DFT results

| Compound | Symmetry | Case | Method | Remark | Result | experimental value |
|---|---|---|---|---|---|---|
| epsilon-InSe | - | Au incorporated on the Se sublattice (site 1 of 2), 1 in every 16 substituted | vdW-DF2 | - | substitution energy 1.38 eV | - |
| Al7 As1 P6 | #160 | neutral P vacancy (site 5 of 6), relative to the pure elements, supercell of 56 atoms | AM05 | doubtful: it includes the strain energy of another functional's geometry | defect formation energy 3.95 eV | - |
| AgInTe2 | P-4m2 | Ga substituting for In, 1 in 8 | N12-SX | - | calculated widest gap near the Fermi level 0.656 eV; calculated gap between filled and empty levels 0.656 eV | undoped AgInTe2 (I-42d): band gap = 0.96 eV |
| Ca3Mg4La | P4/mmm | neutral La-on-Mg antisite (next to 4 Ca and 4 La), 32-atom cell, from the pure elements | r²SCAN | - | defect formation energy 0.35 eV | - |
| La5Ag4Al | P4/mmm | - | DFT-LDA | doubtful: it includes the strain energy of another functional's geometry | energy of formation -0.25 eV/atom | - |
| ordered Ta₀.₅Nb₀.₅Mo₅ | #12 | - | r²SCAN | - | density 10.69 g/cm³; mean distance to the nearest neighbour 2.737 Å; lattice constant a 13.45 Å; lattice constant b 4.488 Å; lattice constant c 7.770 Å; β of the conventional cell 125.2 ° | - |
| Zr2TiAl | Fm-3m | (110) surface, 7.2 Å film | DFT-LDA | - | work function 4.33 eV | - |
| S2 Se1 Y2 | #71 | (100) surface, 12.0 Å thick layer | HSE | - | calculated smallest direct gap 2.332 eV | - |